Computed values

Compound & Symmetry & System & Theory & Remark & Result & lab value \\
\hline
strontium plumbate & Imma & - & SevenNet-0 (machine-learned potential) & - & B$_0$ 102 GPa & - \\
GeZrO$_4$ & P2$_1$/c & - & MACE-MPA-0 (machine-learned potential) & - & B$_0$ 184 GPa & GeZrO4 (I41/a): bulk modulus = 238 GPa (high-pressure angle-dispersive powder X-ray diffraction) \\
V$_2$SeS & P$\bar{6}$m2 & - & DFT-PBEsol & not the ground state & electronic density of states near the Fermi level (within about 0.2 eV) 0.855 states/eV per atom; average band velocity magnitude at E$_F$ 1.984 10⁵ m/s; spin polarisation near the Fermi level 25.57 %; largest local magnetic moment (spin contribution) 1.671 Bohr magnetons & - \\
BaSrZr$_2$O$_6$ & P4/mmm & - & HSE06@PBE & - & calculated lowest direct band-gap energy E$_{dir}$ 5.457 eV & - \\
ScTaPb$_2$Ge$_2$ & C2 & +3% biaxial strain in the (100) plane & CHGNet 0.3.0 (machine-learned potential) & - & ΔE vs. the undeformed cell 11.70 meV per atom; mean in-plane stress σ$_∥$ (positive = tensile) 2.621 GPa & - \\
antifluorite magnesium silicide & - & - & SevenNet-0 (machine-learned potential) & - & G$_{Hill}$ 21.72 GPa; Young's modulus (Voigt–Reuss–Hill average) 57.46 GPa; elastic stiffness coefficient c$_{11}$ 80.30 GPa; elastic stiffness coefficient c$_{12}$ 40.73 GPa; elastic stiffness coefficient c$_{44}$ 23.12 GPa; Voigt-Reuss-Hill Poisson ratio ν$_{VRH}$ 0.322 & shear modulus = 47.6 GPa (single crystal, isotropic average of measured single-crystal elastic constants), Young's modulus = 120 GPa (antifluorite), C11 = 121 GPa (single crystal, 298 K, adiabatic), C12 = 22 GPa (300 K), C44 = 46.4 GPa (single crystal, 298 K, adiabatic), Poisson's ratio = 0.18 \\
Si$_5$C$_3$ & P$\bar{4}$3m & - & DFT-PBEsol & without LO-TO splitting & top zone-centre optical mode 666 cm^-1 & - \\
WSTe & Pm & - & PBE0@PBE & - & calculated lowest direct band-gap energy E$_{dir}$ 1.833 eV & - \\
HfNbO4 & R-3m & under biaxial strain of -1% in the (0001) plane & DFT-PBEsol & - & a 3.479 angstrom; cell parameter along the c axis 17.62 angstrom; mass density 9.048 g/cm3; mean nearest-neighbour (NN) spacing 2.143 angstrom; minimum first-shell distance around O 2.138 angstrom; longest O bond length in the first coordination shell 2.204 angstrom & - \\
IrCu & P-6m2 & - & MACE-MPA-0 (machine-learned potential) & - & G$_{Hill}$ 91.86 GPa; Young's modulus (Voigt–Reuss–Hill average) 244.9 GPa; elastic stiffness coefficient c$_{11}$ 443.6 GPa; elastic stiffness coefficient c$_{12}$ 234.4 GPa; elastic stiffness coefficient c$_{13}$ 137.9 GPa; elastic stiffness coefficient c$_{33}$ 340.3 GPa & - \\
Ag6ZnIn & P4/mmm & -2.4% uniaxial strain along [100] & DFT-PBE & - & cell parameter along the c axis 8.407 angstrom; mass density 9.543 g/cm3; mean nearest-neighbour (NN) spacing 2.879 angstrom; minimum first-shell distance around In 2.927 angstrom; longest In bond length in the first coordination shell 3.026 angstrom; mean transverse normal strain 1.119 % & - \\
HfZr3O8 & P-42m & - & HSE06@PBE & - & calculated band gap 6.18 eV & - \\
Mo$_2$S$_3$Se & P3m1 & - & DFT (LDA) & - & calculated band gap 0.62 eV & Mo2S3Se (alloy, P63/mmc): optical gap = 1.79 eV (1 layer, photoluminescence) \\
W$_2$TiVO$_8$ & Pmmm & - & PET-OMat-S (machine-learned potential) & doubtful: it relaxed to a cell whose proportions differ from the given one's by over 8%; without LO-TO splitting & top zone-centre optical mode 881 cm^-1 & - \\
β′-MgAg & - & +1.5% biaxial strain in the (111) plane, other dimensions held & DFT-PBEsol & without LO-TO splitting & top zone-centre optical mode 206 cm^-1 & - \\
Ge$_2$Bi$_3$SbTe$_8$ & - & 2D slab, -1.5% biaxial strain in its plane & DFT (r2SCAN) & - & E$_{vac}$ − E$_{CBM}$ 3.94 eV & - \\
MoMnAl & I4mm & - & LAK & - & electronic density of states near the Fermi level (within about 0.2 eV) 0.475 states/eV per atom; average band velocity magnitude at E$_F$ 3.469 10⁵ m/s & - \\
niobium pentoxide & P2/m & - & DFT-PBEsol & - & volume per atom 13.7 Å^3/atom & Nb2O5 (C2/c): volume = 11.91 Å³/atom (diffraction) \\
rock-salt niobium carbide & Fm$\bar{3}$m & +1.5% biaxial strain in the (001) plane & MEAM (force field) & - & volume per atom 12.1 Å^3/atom & unstrained NbC (Fm-3m): volume = 11.16 Å³/atom (diffraction) \\
PtNiSi$_2$ & Pmn2$_1$ & at 12 GPa & PET-OMat-S (machine-learned potential) & - & volume per atom 13.0 Å^3/atom & - \\
CoPd$_2$Au$_2$Cu & Pm & -2% biaxial strain in the (001) plane & DFT-PBE & - & a 4.819 angstrom; lattice parameter b 2.739 angstrom; cell parameter along the c axis 6.745 angstrom; mass density 13.60 g/cm3; mean nearest-neighbour (NN) spacing 2.636 angstrom; minimum first-shell distance around Pd 2.580 angstrom & - \\
Ba$_2$SnPbO$_6$ & P4/mmm & - & DFT-PBE & - & frequency of the lowest Γ-point optical mode (negative values denote imaginary frequencies) 67.84 cm^-1 & - \\
Zr$_2$CN & P4/mmm & - & PET-OMat-S (machine-learned potential) & without LO-TO splitting & top zone-centre optical mode 521 cm^-1 & - \\
cristobalite-type aluminum phosphate & I$\bar{4}$ & - & GW (G₀W₀@PBE) & - & calculated band gap 8.86 eV & AlPO4 (phase not stated): optical gap = 8.1 eV \\